DFT results

trigonal ordered W0.5Mo0.5Se0.5S0.5Te (P3m1), +1.5% biaxial strain parallel to (0001) by rev-vdW-DF2 (remark: doubtful: the gap is so narrow that the bands may be crossed or inverted) -> theoretical energy band gap 0.04 eV
monoclinic GeO3Pb (Cm), ε = +2% along [100], all other strain components zero by DFT (PBEsol) (remark: doubtful: the gap is so narrow that the bands may be crossed or inverted) -> theoretical energy band gap 0.14 eV [expt.: GeO3Pb (phase not stated): optical gap 3.94 eV (powder, nanostructure, flower-like microstructures of nanorods 100-300 nm wide, optical absorption edge)]
rhombohedral BN2Sc (R3m), lattice parameters set to InBN2 values by GW (G0W0 from PBE) -> theoretical energy band gap 3.53 eV
hexagonal AlC2GeSc4 (P-6m2) by DFT (PBE) -> theoretical energy band gap 0.00 eV
monoclinic CGeSi6 (Cm), -3.6% biaxial strain parallel to (100) by DFT (PBEsol) -> theoretical energy band gap 0.00 eV
rhombohedral Al2CS (R3m), +1% strain applied along the [1-100] axis by HSE06@PBE -> theoretical energy band gap 1.76 eV
HfSnSiGeO8 (Cm) by HSE06+D3(BJ) -> theoretical energy band gap 3.95 eV
LaAlO3 (P63/mmc) by HSE06@PBE -> theoretical energy band gap 5.09 eV [expt.: LaAlO3 (perovskite): band gap 5.6 eV (d-state bandgap)]
monoclinic I6K5Rb (C2/m) by PBE0 -> theoretical energy band gap 5.67 eV
cubic AsCa3Sb (Pm-3m) by DFT (PBEsol) -> theoretical energy band gap 0.43 eV
monoclinic AlGaO3 by PBE0@PBE -> theoretical energy band gap 5.89 eV [expt.: AlGaO3 (alloy, R-3c): band gap 6.45 eV (film, XPS energy-loss onset)]
orthorhombic ordered Ta0.5Nb0.5MoAl6 (Pmmm), -3.6% strain applied along the [100] axis by DFT (r2SCAN) -> theoretical energy band gap 0.00 eV